Compound; Symmetry; Case; Theory; Remark; Result; measured
trigonal SnGeS2Se2; P-3m1, no. 164; -; PBE; doubtful: it includes the strain energy of another functional's geometry; ΔHf -0.2 eV/atom; -
CuPt-ordered InGaP2; R3m; +3% biaxial strain in the (0001) plane; LDA; -; atomic volume 23 Å³/atom; -
C15 Ni2La; -; -; PBE; -; atomic volume 17 Å³/atom; volume 15.86 Å³/atom (diffraction)
trigonal TiCaO2Te; P3m1, no. 156; +6.75% [0001]/[1-100] shear strain; PBE; -; calculated energy band gap 0.0 eV; -
tetragonal Na3SeS2; P4/mmm, no. 123; -; LDA; -; density of states within about 0.2 eV of the Fermi energy 0.316 states/eV per atom; -
rhombohedral magnesium metasilicate (MgSiO3); R32, no. 155; -; MACE-MPA-0+D3(BJ) (machine-learned potential); -; bulk modulus 215 GPa; MgSiO3 (perovskite, Pnma): bulk modulus 247 GPa (single crystal, K' assumed 4, DAC single-crystal XRD)
rhombohedral AlCu2Co; R-3m, no. 166; -; EAM (force field); -; bulk modulus 85 GPa; -
cubic potassium hydride (KH); Fm-3m, no. 225; -; PBEsol; -; atomic volume 22 Å³/atom; volume 23.15 Å³/atom (diffraction)
monoclinic ordered W0.25Mo0.75; P2/m, no. 10; +3% isotropic strain within the (001) plane; BLYP; -; density of states within about 0.2 eV of the Fermi energy 0.626 states/eV per atom; -
tetragonal Cu3Br2I; I4/mmm, no. 139; -; GFN1-xTB (tight binding); -; frequency of the lowest Γ-point optical mode (negative values denote imaginary frequencies) 38.18 cm^-1; -
GaHg; P213; +2% uniaxial strain along [001], other dimensions held; PBE; -; "density of states within about 0.2 eV of the Fermi energy 0.453 states/eV per atom; applied uniaxial stress (σ > 0 for tension) 0.491 GPa"; -
tetragonal magnesium titanate (MgTiO3); P4mm, no. 99; -; PBEsol; doubtful; average electron effective mass 0.94 m₀; -
ScBP2; Amm2; at 12 GPa; PBEsol; -; "longest B bond length in the first coordination shell 1.949 Å; (V − V0)/V0 -11.99 %"; -
Ru2Ni; Fm-3m; -; MACE-MPA-0 (machine-learned potential); -; atomic volume 15 Å³/atom; -
β-RuNb; -; -; PBEsol; -; atomic volume 15 Å³/atom; volume 16.14 Å³/atom (diffraction)
orthorhombic SnPbHg2S4; Cmmm, no. 65; -; PBEsol; -; atomic volume 22 Å³/atom; -
orthorhombic barium orthosilicate (Ba2SiO4); Pnma, no. 62; pressurized to 6 GPa; HSEsol; -; calculated energy band gap 6.6 eV; -
orthorhombic WHf2; Cmmm, no. 65; -; PBEsol; -; ΔHf 0.2 eV/atom; -
monoclinic ordered Ga0.75Al0.25As; Cm, no. 8; +1% isotropic strain within the (001) plane; PBEsol; -; "strain energy Es 1.831 meV per atom; average in-plane stress (tensile positive) 1.276 GPa"; -
rhombohedral sodium yttrium oxide (NaYO2); R-3m, no. 166; -; PBEsol; -; atomic volume 14 Å³/atom; NaYO2 (C2/c): volume 13.62 Å³/atom (diffraction)
monoclinic VTiHf2O8; Cm, no. 8; -; PBE; -; maximum local spin moment 1.071 μB; -
hexagonal strontium digallide (SrGa2); P6/mmm, no. 191; -; PBE; -; "density of states within about 0.2 eV of the Fermi energy 0.434 states/eV per atom; average vF 5.654 10⁵ m/s"; -
Mo3ReS8; Pmm2; -3% biaxial strain in the (010) plane; PBE+D3(BJ); -; "density of states within about 0.4 eV of the Fermi energy 0.218 states/eV per atom; strain energy Es 24.27 meV per atom; average in-plane stress (tensile positive) -7.989 GPa"; -
rhombohedral TiBi2ScO6; R3, no. 146; -; PBE; -; "unit-cell parameter a 5.807 Å; lattice parameter c 13.64 Å; calculated density 7.590 g/cm³; mean NN distance 2.089 Å; shortest Bi nearest-neighbour distance 2.318 Å; longest Bi bond length in the first coordination shell 2.680 Å"; -
fluorite-type silica; Fm-3m, no. 225; -; PBEsol; doubtful: it includes the strain energy of another functional's geometry; ΔE relative to Pna21 1145 meV per atom; -
1:2 ordered perovskite barium magnesium niobate; -; pressurized to 2.5 GPa; GLLB-SC; -; average electron effective mass 0.91 m₀; -
trigonal Ga3InSe3S; P3m1, no. 156; +1.6% isotropic strain within the (0001) plane; PBE+D3(BJ); -; "unit-cell parameter a 3.846 Å; lattice parameter c 15.71 Å; calculated density 4.894 g/cm³; mean NN distance 2.503 Å; shortest Se nearest-neighbour distance 2.494 Å; longest Se bond length in the first coordination shell 2.620 Å"; -
Fe3CoPt4Ni4; Pmm2; -; PBE; -; longest Fe bond length in the first coordination shell 2.720 Å; -
cubic BiNbSrNaO6; F-43m, no. 216; -; revPBE; doubtful: it includes the strain energy of another functional's geometry; ΔHf -1.9 eV/atom; -
rhombohedral Mn2Te3; R-3, no. 148; -; PBEsol; -; magnetic moment per atom 0.0 μ_B/atom; -
Ga2In2Se3Te; -; freestanding sheet, ε_biax = +0.75% in plane; r²SCAN; doubtful; electron affinity χ 4.0 eV; -
Ni2GeSi; Pmc21; -; PBE; -; density of states within about 0.2 eV of the Fermi energy 0.308 states/eV per atom; -